Computed values

formula & space group & system & experimental value & functional & result \\
\hline
ordered In$_{0.2}$Ga$_{0.6}$Al$_{0.2}$As & R3m & - & - & B3LYP & lowest q = 0 optical phonon frequency ν$_{opt}$ (minus sign if imaginary) 41.59 cm⁻¹ \\
α-cadmium diphosphide & - & - & CdP2 (P43212): refractive index = 3.422 (single crystal, at 632.8 nm, in the basal plane, 293 K); CdP2 (tetragonal): electronic permittivity = 7.7 (single crystal, along c, 300 K, infrared reflectivity oscillator fit) & GGA-PBEsol & lowest q = 0 optical phonon frequency ν$_{opt}$ (minus sign if imaginary) 56.19 cm⁻¹; mean electronic dielectric constant ε$_{∞}$ 10.03; directionally averaged long-wavelength refractive index 3.167 \\
ReRbCl$_{6}$ & R$\bar{3}$ & ε$_{biax}$ = +1% in the (10$\bar{1}$0) plane, all other strains zero & - & GGA-PBEsol & lowest q = 0 optical phonon frequency ν$_{opt}$ (minus sign if imaginary) 36.29 cm⁻¹ \\
LiBa2AgP2 & P-6m2 & - & - & PET-OMAD-S+D3(BJ) (machine-learned potential) & lowest q = 0 optical phonon frequency ν$_{opt}$ (minus sign if imaginary) 72.16 cm⁻¹; κ$_{l}$,avg (300 K) 2.884 W/mK; basal-plane (⊥ c) lattice thermal conductivity at T = 300 K 3.202 W/mK; c-axis lattice thermal conductivity at 300 K 2.248 W/mK; mean phonon thermal conductivity κ$_{ph}$ at 300 K, excluding phonon-isotope scattering 2.906 W/mK \\
ordered Sn$_{0.6}$Ge$_{0.2}$Si$_{0.2}$ & R3m & [1$\bar{1}$00]–[0001] shear strain: +1.8% & - & GFN1-xTB (tight binding) & lowest q = 0 optical phonon frequency ν$_{opt}$ (minus sign if imaginary) 20.62 cm⁻¹ \\
ordered Ga$_{0.2}$Al$_{0.8}$As$_{0.8}$P$_{0.2}$ & I$\bar{4}$m2 & - & - & PET-OMat-S (machine-learned potential) & lowest q = 0 optical phonon frequency ν$_{opt}$ (minus sign if imaginary) 67.94 cm⁻¹; κ$_{l}$,avg (300 K) 29.73 W/mK; basal-plane (⊥ c) lattice thermal conductivity at T = 300 K 35.49 W/mK; mean phonon thermal conductivity κ$_{ph}$ at 300 K, excluding phonon-isotope scattering 29.92 W/mK \\
GeCu$_{2}$O$_{4}$ & C2/c & -1.2% [100] uniaxial strain & - & HSE & lowest q = 0 optical phonon frequency ν$_{opt}$ (minus sign if imaginary) 114.3 cm⁻¹ \\
Fe$_{2}$Sr$_{3}$O$_{5}$ & Immm & - & - & r²SCAN & lowest q = 0 optical phonon frequency ν$_{opt}$ (minus sign if imaginary) 87.25 cm⁻¹ \\